* Ba3AlO3NH2 [Cmce]: hybrid DFT (HSE06) theoretical energy band gap 4.41 eV
* KCr3Ir2S8 [C2/m]: DFT (r2SCAN) (remark: the magnetic order is undecided) maximum atomic magnetic moment μ_max 2.73 μ_B, magnetic polarization J 0.13 T, magnetic energy difference ΔE = E_other − EFM (lowest-energy other order) -5 meV per magnetic atom
* Ca6Zn2As2Se5 [R-3m]: r2SCAN+rVV10 elastic shear modulus 39 GPa, Young's modulus E 95 GPa
* Nd2MgGe2 [P4/mbm]: DFT (r2SCAN) ρ_calc 6.21 g/cm^3, decomposition energy ΔEd (compound minus competing phases) -30 meV per atom, total density of states (TDOS) at EF 0.33 per eV per atom
* Rb2GdScO4 [Pbcm]: an estimate of Ce³⁺'s light (PBEsol ΔSCF and a learned potential's force constants, scaled to measurement) estimated photon energy of 5d → 4f emission from trivalent cerium 1.99 eV
* RhIrGe2 [Pmn2_1]: revTPSS ρ_calc 12.27 g/cm^3, total density of states (TDOS) at EF 0.44 per eV per atom
* InHf2SbS6 [P-31m]: DFT (r2SCAN) enthalpy of formation -1.19 eV atom⁻¹
* Ba11BiCu6W6O36 [P1]: r2SCAN+U net spin moment 0.02 μB per atom
* Rb2Mg7Mo12O32 [R-3m]: DFT (r2SCAN) area-weighted mean surface energy from the Wulff construction 0.64 J/m^2, fraction of the Wulff shape covered by the predominant {hkl} family 66 %, Wulff shape flatness 4.32, elongation of the Wulff polyhedron 1, formation energy E_f of 5 nm NPs -2.253 eV atom⁻¹
* Zr2Ta4Al7 [R-3m]: DFT (r2SCAN) enthalpy of formation -0.43 eV atom⁻¹
* LaCeN2 [R-3m]: DFT (r2SCAN) enthalpy of formation -1.62 eV atom⁻¹
* Sr5V3O13 [P-3]: r2SCAN+U ρ_calc 4.15 g/cm^3, decomposition energy ΔEd (compound minus competing phases) -4 meV per atom
* Hf2Ge [I4/mcm]: DFT (r2SCAN) elastic shear modulus 102 GPa, Young's modulus E 247 GPa
* Ti2Nb4N3Cl6 [C2/m]: r2SCAN+D4 net spin moment 0.00 μB per atom
* Ta4Co3Au2(109) surface [I4/mmm]: DFT (r2SCAN) surface energy per unit area 2.21 J/m^2
* Sc16PoTe8S15 [Cmm2]: HSEsol bandgap calculated with spin–orbit coupling (SOC) 1.22 eV, ρ_calc 4.10 g/cm^3, decomposition energy ΔEd (compound minus competing phases) 41 meV per atom
* Ba4TiBi4(110) surface [P4_2/nmc]: r2SCAN+rVV10 surface energy per unit area 0.38 J/m^2
* CaY6ThC10 [Pm]: DFT (r2SCAN) bulk modulus B0 100 GPa
* Bi8PdO8Br12(11-2) surface [C2/m]: r2SCAN+rVV10 (remark: perhaps lowered by a distortion) surface energy per unit area 0.42 J/m^2
* GaCl2F [P6_3/m]: optB86b-vdW atomic volume 26.8 Å³ per atom
* CaTi(BO3)2 [R-3]: DFT (r2SCAN) ρ_calc 3.27 g/cm^3, decomposition energy ΔEd (compound minus competing phases) 7 meV per atom, cohesive energy Ec 6.66 eV atom⁻¹
* Mg2Ni3Cu(10-17) surface [R-3m], no spin: DFT (r2SCAN) workfunction 3.94 eV
* NaAu4In2 [I4/mmm]: DFT (r2SCAN) net spin moment 0.00 μB per atom
* Cu2SO4 [I4_1/a]: r2SCAN+U+rVV10 ρ_calc 3.77 g/cm^3; vs experiment: Cu2SO4 (Fddd): density = 3.605 g/cm³